DFT results

DFT-PBEsol gives BaSnTi2O7 (space group Imma) a conduction-band effective mass of 0.43 m0.

GFN1-xTB (tight binding) gives ordered Ge<sub>0.25</sub>Si<sub>0.75</sub> (space group Cm) (+1% uniaxial strain along [100]) a conduction-band effective mass of 0.37 m0.

DFT-PBE predicts that BaCd<sub>2</sub>P<sub>2</sub> (space group P-3m1) (-0.5% biaxial strain in the (11-20) plane) (remark: doubtful) has a conduction-band effective mass of 0.15 m0.

DFT-PBE gives Sr2HfTiO6 (space group Amm2) (+1.2% shear strain between [001] and [100]) (remark: doubtful) a conduction-band effective mass of 2.89 m0.

DFT (LDA) gives ordered Mg<sub>0.4</sub>Cd<sub>0.2</sub>Zn<sub>0.4</sub>O (space group R3m) a conduction-band effective mass of 0.21 m0.

SCAN predicts that In2GaAlS6 (space group P-6m2) has a conduction-band effective mass of 0.15 m0.

rSCAN predicts that beta-Li<sub>3</sub>PO<sub>4</sub> has a conduction-band effective mass of 0.60 m0.

DFT-r2SCAN predicts that TiSiC<sub>2</sub> (space group P3m1) (remark: doubtful) has a conduction-band effective mass of 0.92 m0.

DFT-PBE predicts that Sc2In2GaN5 (space group Cm) has a conduction-band effective mass of 0.21 m0.

SCAN predicts that ordered Zr<sub>1.5</sub>Ti<sub>0.5</sub>O<sub>3</sub>Se (space group Pm) (remark: doubtful) has a conduction-band effective mass of 2.87 m0.

rVV10 predicts that CdB<sub>2</sub>ZrO<sub>6</sub> (space group R-3) (+1% biaxial strain in the (0001) plane) has a conduction-band effective mass of 0.63 m0.

DFT-r2SCAN predicts that LaLuGa<sub>2</sub>O<sub>6</sub> (space group P4/mmm) has a conduction-band effective mass of 0.57 m0.

vdW-DF-cx predicts that InScO3 (space group P3m1) (+2.4% biaxial strain in the (11-20) plane, other dimensions held) has a conduction-band effective mass of 0.31 m0.

DFT-PBE predicts that PbCdF4 (space group P4/mmm) has a conduction-band effective mass of 0.50 m0.

DFT-PBEsol gives NaLiS2 (space group P3m1) (remark: doubtful: the differences between the cells may be largely numerical noise or rounding) a conduction-band effective mass of 0.50 m0.

DFT-PBE gives Ga<sub>2</sub>AlN<sub>3</sub> (space group P-3m1) (at 8 GPa) a conduction-band effective mass of 0.28 m0.

DFT-PBE predicts that ordered PbHf<sub>0.5</sub>Ti<sub>0.5</sub>O<sub>3</sub> (space group P4/mmm) (remark: doubtful) has a conduction-band effective mass of 0.76 m0.

As measured, unstrained CdTe (F-43m) has an electron mass of 0.096 m_e. DFT-PBE gives wurtzite CdTe (space group P6<sub>3</sub>mc) (-1% biaxial strain in the (0001) plane) a conduction-band effective mass of 0.06 m0.

Experiment gives SiO2 (amorphous) an electron mass of 0.5 m_e (film, tunnelling effective mass, thermally grown thin oxide, Fowler-Nordheim tunnelling). DFT-PBEsol predicts that SiO2 (space group P1) has a conduction-band effective mass of 0.58 m0.

TASK predicts that GeSc2Se2Te2 (space group I-4m2) (-2.4% biaxial strain in the (001) plane) has a conduction-band effective mass of 0.46 m0.

DFT-PBE predicts that ordered Sc<sub>0.5</sub>In<sub>0.25</sub>Al<sub>0.25</sub>N (space group Pmmm) (at 10 GPa) has a conduction-band effective mass of 0.27 m0.

LAK predicts that LaLuY<sub>2</sub>O<sub>6</sub> (space group Pm) (-1% uniaxial strain along [010]) has a conduction-band effective mass of 1.22 m0.

DFT-PBE gives BaPbSn<sub>2</sub>O<sub>6</sub> (space group Amm2) a conduction-band effective mass of 0.23 m0.

DFT-PBE predicts that Li<sub>2</sub>Cr<sub>3</sub>NbO<sub>8</sub> (space group R-3m) (remark: not the ground state) has a conduction-band effective mass of 0.93 m0.

DFT-PBEsol gives Al<sub>7</sub>Ga<sub>2</sub>P<sub>3</sub>As<sub>6</sub> (space group Cm) (-1.5% uniaxial strain along [100]) a conduction-band effective mass of 0.33 m0.

r2SCAN+rVV10 predicts that Ba<sub>3</sub>HfTi<sub>2</sub>O<sub>9</sub> (space group P4mm) (-3% uniaxial strain along [001]) has a conduction-band effective mass of 0.70 m0.

DFT-PBEsol gives Ag<sub>3</sub>AsSe<sub>3</sub> (space group R3c) a conduction-band effective mass of 0.38 m0.

DFT-r2SCAN gives a two-dimensional crystal of ordered W<sub>0.25</sub>Mo<sub>0.75</sub>S<sub>0.25</sub>Se<sub>1.75</sub> (-1% biaxial strain in its plane) a conduction-band effective mass of 0.51 m0.

PW91 gives AgPO<sub>3</sub> (space group Fd-3m) a conduction-band effective mass of 0.32 m0.

DFT-PBE gives BaSrZr2O6 (space group Amm2) a conduction-band effective mass of 0.50 m0.

DFT-PBEsol predicts that ordered Mg<sub>0.5</sub>Zn<sub>0.5</sub>Se (space group Pmn2<sub>1</sub>) has a conduction-band effective mass of 0.14 m0.

GFN1-xTB (tight binding) predicts that ordered Ge<sub>0.5</sub>Si<sub>2.5</sub>N<sub>4</sub> (space group Pm) (-1% biaxial strain in the (001) plane) has a conduction-band effective mass of 0.84 m0.